Calculations on In2Rh (Cmc2_1) (-1.5% [001] uniaxial strain) with DFT-HSE06 yield a V/N of 21.9 Å3/atom. With DFT-HSE06, we obtain for ordered CsYS1.5Te0.5 (P3m1) (-1.5% isotropic strain within the (0001) plane) a computed smallest direct gap of 2.252 eV. With MACE-MPA-0 (machine-learned potential), we obtain for InGa2BSb4 (R3m) an elastic stiffness constant C44 of 18.41 GPa, a Poisson's ratio (Voigt–Reuss–Hill average) of 0.316, a theoretical Vickers hardness (Hv, empirical model) of 3.178 GPa, a speed of sound (longitudinal, polycrystalline) of 3.771 km/s, a transverse elastic wave velocity in the polycrystal of 1.956 km/s and a ΘD (elastic) of 213.7 K. With DFT-r2SCAN, we obtain for KNbO6Sc2 (C2/m) a V/N of 12.6 Å3/atom. With mBJ, we obtain for MgCu2GeSeTe3 (Cm) a direction-averaged hole mass mh (harmonic mean) of 0.364 m₀. With DFT-r2SCAN, we obtain for LaNi2P2 (I4/mmm) (at 6 GPa) a computed band-gap energy of 0.00 eV. Measurements on LaNi2P2 (I4/mmm) at ambient pressure find a band gap of 0 eV (a metal, no gap). Calculations on CuLiSc4 (Cmmm) with DFT-r2SCAN yield an E_f of -0.02 eV per atom. Calculations on CuRhScZn (F-43m) with PET-OMAD-S (machine-learned potential) yield a bulk modulus of 133 GPa. With DFT-r2SCAN, we obtain for Hf4N (Cmmm) (keeping the Ti4N lattice) an electronic density of states near the Fermi level (within about 0.2 eV) of 0.432 states/eV per atom, a direction-averaged Drude plasma frequency of 3.705 eV and a direction-averaged ρλ of 17.61 10⁻¹⁶ Ω m². With OFR2, we obtain for Co4ErMn (F-43m) an electronic density of states near the Fermi level (within about 0.2 eV) of 1.080 states/eV per atom, an electron spin polarization in an energy window around EF of -78.19 % and a largest single-site spin moment (m_max) of 3.742 μ_B. Calculations on Cd2CuGaTe4 (I-4) with DFT-PBEsol yield an electron effective mass m* of 0.03 m₀. With DFT-HSE06, we obtain for SrCaLa2Rh (P4/mmm) a lowest zone-center optical phonon frequency (negative if imaginary) of 57.24 cm-1. Calculations on β-lead(II) oxide (Pbcm) (-0.5% isotropic strain within the (100) plane) with r2SCAN+rVV10 yield a longest O bond length in the first coordination shell of 2.455 Å and an ε⊥ (normal to the (100) plane) of 0.284 %. Calculations on InSSeY (R3m) with WC yield a computed smallest direct gap of 1.720 eV. With rMS-RPBEl, we obtain for Al3As2N (Cmc21) (remark: doubtful) an electron effective mass m* of 0.40 m₀. With HSE06+D3(BJ), we obtain for Hf2SSe5Sn (P3m1) (+0.8% [11-20] uniaxial strain) a lowest zone-center optical phonon frequency (negative if imaginary) of 22.35 cm-1.